Calculated properties

When InIrLiNb [F-43m, no. 216] is calculated with DFT-PBEsol (remark: doubtful), the average ε∞ is 25.03, the direction-averaged lattice contribution to the thermal conductivity at 300 K is 11.00 W/m·K, the Tr(κL)/3 at 300 K with zero isotopic mass variance is 11.04 W/m·K and the zero-frequency electronic refractive index (directional average) is 5.003.

When Mg2PbS3 [P-3m1, no. 164] is calculated with DFT-HSE06, the calculated VBM–CBM gap is 1.82 eV.

We ran PET-MAD-S 1.6+D3(BJ) (machine-learned potential) on SSe3Zn4 [P-43m, no. 215] and found that its direction-averaged lattice contribution to the thermal conductivity at 300 K is 18.67 W/m·K and its Tr(κL)/3 at 300 K with zero isotopic mass variance is 19.56 W/m·K.

When Ba4O12PbZr3 [Im-3m, no. 229] (+0.8% uniaxial strain along [111]) is calculated with SevenNet-l3i5 (machine-learned potential), the volume is 15.7 Å^3/atom.

When AgAu2In [P4/mmm, no. 123] is calculated with DFT-PBEsol, the second-order elastic constant C13 is 112.3 GPa, the second-order elastic constant C33 is 190.9 GPa, the second-order elastic constant C44 is 25.72 GPa, the Drude plasma energy ħω_p averaged over directions is 8.341 eV, the Drude ħω_p (ab-plane component) is 8.517 eV and the ħω_p,c is 7.979 eV.

When In5As4Sb [R3m] is calculated with r²SCANh, the calculated VBM–CBM gap is 0.00 eV.

We ran DFT-PBEsol on AsBeCaH [P3m1, no. 156] and found that its formation energy is -0.77 eV/atom.

We ran DFT-PBEsol on RhW [P4/nmm, no. 129] (on the lattice of WAg) and found that its average nearest-neighbor distance is 2.760 Å and its average of the 12 shortest interatomic distances from the Rh site is 2.851 Å.

We ran DFT-r2SCAN on MoAl [Cmcm] and found that its mass per unit volume is 6.757 g/cc, its average nearest-neighbor distance is 2.601 Å, its length of lattice vector a is 2.735 Å, its unit-cell edge length b is 10.06 Å, its lattice parameter c is 4.395 Å and its average of the 9 shortest interatomic distances from the Al site is 2.713 Å.

When 1T-HfSe2 (-2.4% uniaxial strain along [11-20]) is calculated with r²SCAN+D3(BJ) (remark: without LO-TO splitting), the highest-frequency Γ mode without LO–TO splitting is 228 cm^-1.

We ran DFT-PBEsol on F4LiY [P4/mmm, no. 123] and found that its formation energy is -3.71 eV/atom.

When Al2HfTi [P4/mmm, no. 123] is calculated with DFT-PBEsol, the softest optical mode frequency at q = 0 (negative if unstable) is 210.4 cm^-1.

When thortveitite (O7Sc2Si2) [C2/m, no. 12] (-3% biaxial strain in the (100) plane) is calculated with rigid-ion Morse (force field), the volume is 11.2 Å^3/atom. Experimentally, unstrained O7Sc2Si2 (C2/m) has a volume of 11.47 Å³/atom (diffraction).

We ran DFT (LDA) on CaY2F8 [C2/m] (remark: doubtful: it relaxed to a cell whose proportions differ from the given one's by over 8%) and found that its calculated minimum direct band gap is 7.092 eV.

When CoGe2IrLa2 [P-4m2, no. 115] is calculated with PBEsol+SOC, the magnetic moment per atom is 0.10 μB/atom.

We ran PET-MAD-S 1.6 (machine-learned potential) on AlInSe2 [C2/c, no. 15] and found that its bulk modulus B is 21 GPa.

When RuY [P63/mmc, no. 194] is calculated with optPBE-vdW, the resistivity–mean free path product in the basal plane is 41.43 10⁻¹⁶ Ω m² and the bulk resistivity × MFP, c direction is 6.559 10⁻¹⁶ Ω m².

We ran HSE06+D3 on orthorhombic Sb2Se3 [Pnma] (+2% uniaxial strain along [001], other dimensions held) and found that its calculated minimum direct band gap is 1.560 eV, its total energy per atom referenced to zero strain is 1.162 meV atom⁻¹ and its longitudinal stress in uniaxial tension (+) or compression (−) is 0.691 GPa. As measured, unstrained Sb2Se3 (orthorhombic, Pnma) has a smallest direct gap of 1.17 eV (298 K).

We ran DFT-r2SCAN on Pt3W [Pm-3m, no. 221] (remark: without LO-TO splitting) and found that its highest-frequency Γ mode without LO–TO splitting is 158 cm^-1.

When BeZnTe2 [I-42d] is calculated with DFT-r2SCAN, the mh* (harmonic average over directions) is 0.275 mₑ.

When Mg4RbSb3 [P4/mmm, no. 123] (at 2 GPa) is calculated with HISS+SOC, the softest optical mode frequency at q = 0 (negative if unstable) is 53.03 cm^-1.

When Hf2V3Pt [R-3m] is calculated with MS2, the DOS near EF (about ±0.2 eV) is 0.802 states/eV per atom.

We ran DFT-PBEsol on AlMo2 [P63/mmc, no. 194] and found that its bulk modulus B is 214 GPa.

We ran DFT-HSE06 on MgO2Zn [C222, no. 21] (on the lattice of CdZnO2) and found that its calculated minimum direct band gap is 3.072 eV. As measured, MgO2Zn (alloy, P63mc) has a band gap of 4.5 eV (film).

When Ag3Al [I4/mmm, no. 139] is calculated with DFT (LDA), the volume is 15.7 Å^3/atom.

We ran LMBJ on YSbO3 [R3m] (remark: doubtful) and found that its mh* (harmonic average over directions) is 2.761 mₑ.

We ran DFT-PBEsol on Mo3Nb2Ta4 [P-3m1, no. 164] and found that its formation energy is -0.10 eV/atom.

We ran DFT-PBEsol on AsNaS2 [Cc, no. 9] and found that its polycrystalline shear modulus in the Voigt-Reuss-Hill approximation is 9.94 GPa, its VRH Young's modulus is 25.46 GPa, its Voigt-Reuss-Hill Poisson ratio ν_VRH is 0.280, its longitudinal sound speed in the polycrystalline material is 3.322 km/s, its transverse wave speed cT in a polycrystalline solid is 1.835 km/s and its elastic-constant Debye temperature TD is 214.8 K.

When Br3ClGeTl2 [Immm, no. 71] is calculated with BEEF-vdW (remark: without LO-TO splitting), the highest-frequency Γ mode without LO–TO splitting is 111 cm^-1.

When CdSTe3Zn3 [R3m, no. 160] is calculated with DFT-PBEsol (remark: doubtful), the εs is 11.7.

We ran DFT-r2SCAN on AlBiLiO6Sc [R3, no. 146] (+3% uniaxial strain along [1-100]) (remark: without LO-TO splitting) and found that its highest-frequency Γ mode without LO–TO splitting is 678 cm^-1.

When SrMg2PtGe [I4mm] is calculated with PET-OMat-S (machine-learned potential), the softest optical mode frequency at q = 0 (negative if unstable) is 82.21 cm^-1.